{"compound": "Ba₂CaWO₆ (barium calcium tungstate)", "space_group": "I4/m", "system": "-1.2% biaxial strain in the (110) plane", "experimental value": "unstrained Ba2CaWO6 (I4/m): highest zone-centre phonon 834 cm⁻¹ (powder, Raman)", "method": "PBEsol", "remark": "without LO-TO splitting", "ω_max(Γ) [cm⁻¹]": 832}
{"compound": "Ga₂AlSb₃", "space_group": "I-4m2", "system": "-1% biaxial strain in the (001) plane", "method": "PBEsol", "theoretical bandgap energy [eV]": 0.4}
{"compound": "Y3Sc2InN6", "space_group": "Cm", "system": "+4.5% shear strain between [100] and [010]", "method": "PBEsol", "remark": "doubtful", "electron effective mass m* [m_0]": 0.33}
{"compound": "WC-type MoN", "space_group": "P-6m2", "system": "+2% uniaxial strain along [1-100]", "method": "r2SCAN", "DOS near EF (about ±0.2 eV) [states/eV per atom]": 0.544, "average electron speed at the Fermi level [10⁵ m/s]": 6.277, "ΔE vs. the undeformed cell [meV atom⁻¹]": 6.522, "σ (uniaxial, tension positive) [GPa]": 10.28}
{"compound": "TaTiC", "space_group": "P-3m1", "method": "SCAN", "DOS near EF (about ±0.2 eV) [states/eV per atom]": 0.773}
{"compound": "TaNbVSi₆", "space_group": "P2", "method": "rev-vdW-DF2", "remark": "doubtful: the k-mesh, or the interpolation on it, may be too coarse", "DOS near EF (about ±0.2 eV) [states/eV per atom]": 0.430}
{"compound": "antifluorite rubidium selenide", "method": "r2SCAN+D3(BJ)", "Voigt–Reuss–Hill shear modulus [GPa]": 6.53, "E_Hill [GPa]": 17.28, "elastic constant C11 [GPa]": 26.38, "elastic constant C12 [GPa]": 11.24, "elastic constant C44 [GPa]": 5.92}
{"compound": "Sn2GeSi3N8", "space_group": "Pm", "method": "HSE06@PBE", "theoretical bandgap energy [eV]": 3.2}
{"compound": "NiAl₅", "space_group": "C2/m", "system": "+4.5% biaxial strain in the (001) plane", "method": "PBEsol", "average volume per atom [Å³ per atom]": 15}
{"compound": "ordered Cd₀.₅Zn₀.₅S", "space_group": "P3m1", "system": "on the lattice of CdZnSe2", "method": "HSE06@PBE", "theoretical bandgap energy [eV]": 2.0}
{"compound": "TiNbGe₄", "space_group": "F222", "method": "revPBE", "formation energy [eV/atom]": -0.3}
{"compound": "ordered AlP₀.₂As₀.₈", "space_group": "Cm", "method": "r2SCAN+D4", "remark": "doubtful: it includes the strain energy of another functional's geometry", "formation energy [eV/atom]": -0.6}